DFT results

Task: estimate the PBEsol result for ScIn2AlN4 in R-3m.
Answer: a-axis length 3.163 angstrom, c-axis length 30.86 angstrom, density 6.663 g cm⁻³, mean nearest-neighbour (NN) spacing 2.201 angstrom, minimum first-shell distance around Sc 2.212 angstrom and longest Sc–X distance (X = first-shell neighbor) 2.212 angstrom

Task: estimate the r²SCAN result for Ag3Ga in Pm-3m (under biaxial strain of +0.8% in the (111) plane).
Answer: a-axis length 4.087 angstrom, density 9.571 g cm⁻³, mean nearest-neighbour (NN) spacing 2.875 angstrom, minimum first-shell distance around Ga 2.875 angstrom, longest Ga–X distance (X = first-shell neighbor) 2.905 angstrom and out-of-plane strain ε⊥ for the (111) orientation -0.776 %

Q: What does r²SCAN give for Hf2ZrN in Cmmm?
A: The a-axis length is 4.860 angstrom, the lattice constant b is 9.080 angstrom, the c-axis length is 3.199 angstrom, the density is 10.87 g cm⁻³, the mean nearest-neighbour (NN) spacing is 2.236 angstrom and the minimum first-shell distance around N is 2.171 angstrom.

Task: estimate the r²SCAN result for BaVNiSb2 in I-4m2.
Answer: a-axis length 4.310 angstrom, c-axis length 13.71 angstrom, density 6.397 g cm⁻³, mean nearest-neighbour (NN) spacing 2.812 angstrom and average distance from Ba to its 20 nearest neighbors 3.930 angstrom

Q: What does r²SCAN give for NbMoSi4 in C2/m?
A: The a-axis length is 8.629 angstrom, the lattice constant b is 3.229 angstrom, the c-axis length is 6.498 angstrom, the density is 5.959 g cm⁻³, the mean nearest-neighbour (NN) spacing is 2.631 angstrom and the cell angle beta (conventional cell) is 112.0 degrees.

Task: estimate the r²SCAN result for In2S in Cmcm.
Answer: a-axis length 3.956 angstrom, lattice constant b 12.61 angstrom, c-axis length 5.955 angstrom, density 5.853 g cm⁻³, mean nearest-neighbour (NN) spacing 2.762 angstrom and minimum first-shell distance around S 2.729 angstrom
When In2S (phase not stated) is measured, the density is 5.87 g/cm³.

Q: What does PBEsol give for chalcopyrite CuBSe2?
A: The a-axis length is 5.248 angstrom, the c-axis length is 9.647 angstrom, the density is 5.807 g cm⁻³, the mean nearest-neighbour (NN) spacing is 2.151 angstrom and the average distance from B to its 4 nearest neighbors is 2.082 angstrom.

Task: estimate the r²SCAN result for PtAu3 in C2/m (under biaxial strain of +2.4% in the (001) plane).
Answer: a-axis length 9.736 angstrom, lattice constant b 3.010 angstrom, density 19.11 g cm⁻³, mean nearest-neighbour (NN) spacing 2.827 angstrom, minimum first-shell distance around Pt 2.834 angstrom and longest Pt–X distance (X = first-shell neighbor) 3.010 angstrom

Task: estimate the HSE06+D3 result for orthorhombic SiS2.
Answer: a-axis length 5.561 angstrom, lattice constant b 10.17 angstrom, c-axis length 5.534 angstrom, density 1.958 g cm⁻³, mean nearest-neighbour (NN) spacing 2.126 angstrom and minimum first-shell distance around Si 2.126 angstrom
In the lab, it shows a = 5.564 Å (structure determination, on the paper's own axes) and a density of 2.02 g/cm³ (orthorhombic).

Task: estimate the r²SCAN result for Ti2Mo2C3 in C2/m (under biaxial strain of +1.5% in the (001) plane).
Answer: a-axis length 10.21 angstrom, lattice constant b 3.092 angstrom, c-axis length 5.241 angstrom, density 6.635 g cm⁻³, mean nearest-neighbour (NN) spacing 2.095 angstrom and minimum first-shell distance around Mo 2.100 angstrom

Q: What does HSE06+D3 give for In2Ga2S3Se in P3m1 (pressure: 1.5 GPa)?
A: The a-axis length is 3.726 angstrom, the c-axis length is 15.86 angstrom, the density is 4.740 g cm⁻³, the mean nearest-neighbour (NN) spacing is 2.445 angstrom, the minimum first-shell distance around Ga is 2.365 angstrom and the longest Ga–X distance (X = first-shell neighbor) is 2.445 angstrom.

Q: What does r²SCAN give for RbAg2AuS2 in C2/m (under biaxial strain of +1.6% in the (010) plane)?
A: The a-axis length is 10.54 angstrom, the lattice constant b is 5.732 angstrom, the c-axis length is 5.770 angstrom, the density is 5.358 g cm⁻³, the mean nearest-neighbour (NN) spacing is 2.563 angstrom and the minimum first-shell distance around Rb is 3.569 angstrom.

Q: What does r²SCAN give for NbRh3 in Pm-3m?
A: The a-axis length is 3.866 angstrom, the density is 11.54 g cm⁻³, the mean nearest-neighbour (NN) spacing is 2.734 angstrom, the minimum first-shell distance around Nb is 2.734 angstrom and the longest Nb–X distance (X = first-shell neighbor) is 2.734 angstrom.
Experimentally, it has a = 3.857 Å (diffraction).

Q: What does r²SCAN give for ZrTaAl in Imma?
A: The a-axis length is 5.323 angstrom, the lattice constant b is 5.451 angstrom, the c-axis length is 7.933 angstrom, the density is 8.632 g cm⁻³ and the mean nearest-neighbour (NN) spacing is 2.839 angstrom.

Q: What does HSE06 give for hexagonal perovskite BaNiO3 (uniaxial [0001] strain of -2%)?
A: The a-axis length is 5.662 angstrom, the c-axis length is 4.679 angstrom, the density is 6.237 g cm⁻³, the mean nearest-neighbour (NN) spacing is 2.045 angstrom, the minimum first-shell distance around Ni is 1.847 angstrom and the longest Ni–X distance (X = first-shell neighbor) is 1.847 angstrom.
In the lab, unstrained BaNiO3 (hexagonal, P63/mmc) shows a = 5.629, c = 4.811 Å.

Task: estimate the r²SCAN result for InAl2BP4 in Amm2.
Answer: a-axis length 3.782 angstrom, lattice constant b 7.657 angstrom, c-axis length 10.75 angstrom, density 3.237 g cm⁻³ and mean nearest-neighbour (NN) spacing 2.205 angstrom

Task: estimate the r²SCAN result for RuPdP in F-43m.
Answer: a-axis length 5.559 angstrom, density 9.218 g cm⁻³, mean nearest-neighbour (NN) spacing 2.407 angstrom and average distance from Pd to its 4 nearest neighbors 2.407 angstrom

Task: estimate the r²SCAN result for layered LiMoO2 in R-3m (pressure: 4 GPa).
Answer: a-axis length 2.752 angstrom, c-axis length 15.91 angstrom, density 6.438 g cm⁻³, mean nearest-neighbour (NN) spacing 2.049 angstrom, minimum first-shell distance around Li 2.029 angstrom and longest Li–X distance (X = first-shell neighbor) 2.029 angstrom
Experiment gives LiMoO2 (R-3m) at ambient pressure a = 2.866, c = 15.474 Å (neutron powder diffraction).

Q: What does PBEsol give for A15 V3Au in Pm-3n?
A: The a-axis length is 4.808 angstrom, the density is 10.45 g cm⁻³ and the mean nearest-neighbour (NN) spacing is 2.475 angstrom.
When it is measured, a = 4.88 Å (A15).

Q: What does r²SCAN give for SrNiIn3 in Fmm2?
A: The a-axis length is 6.611 angstrom, the lattice constant b is 6.594 angstrom, the c-axis length is 11.19 angstrom, the density is 6.684 g cm⁻³, the mean nearest-neighbour (NN) spacing is 2.722 angstrom and the average distance between each In atom and its closest neighbour is 2.557 angstrom.

Q: What does PBEsol give for CdAl4As4S in R3m (-0.5% biaxial strain in the (10-10) plane)?
A: The a-axis length is 4.030 angstrom, the c-axis length is 49.22 angstrom, the density is 3.990 g cm⁻³, the mean nearest-neighbour (NN) spacing is 2.424 angstrom, the minimum first-shell distance around Cd is 2.545 angstrom and the longest Cd–X distance (X = first-shell neighbor) is 2.560 angstrom.

Q: What does r²SCAN give for beta-Ga2O3 in C2/m (-2% biaxial strain in the (001) plane)?
A: The a-axis length is 12.01 angstrom, the lattice constant b is 2.978 angstrom, the c-axis length is 5.883 angstrom, the density is 6.087 g cm⁻³, the mean nearest-neighbour (NN) spacing is 1.851 angstrom and the minimum first-shell distance around O is 1.824 angstrom.
In experiments on Ga2O3 (C2/m), a = 4.982, c = 13.433 Å (298 K, on the paper's own axes). In experiments on unstrained Ga2O3 (beta, C2/m), the density is 5.88 g/cm³.

Task: estimate the r²SCAN result for HfVGa in Imma.
Answer: a-axis length 5.005 angstrom, lattice constant b 5.264 angstrom, c-axis length 7.470 angstrom, density 10.10 g cm⁻³ and mean nearest-neighbour (NN) spacing 2.687 angstrom

Q: What does r²SCAN give for Ba2GaNbO6 in Fm-3m (under biaxial strain of +1.5% in the (111) plane)?
A: The a-axis length is 8.124 angstrom, the density is 6.609 g cm⁻³, the mean nearest-neighbour (NN) spacing is 2.184 angstrom, the minimum first-shell distance around Nb is 2.013 angstrom, the longest Nb–X distance (X = first-shell neighbor) is 2.013 angstrom and the out-of-plane strain ε⊥ for the (111) orientation is -0.790 %.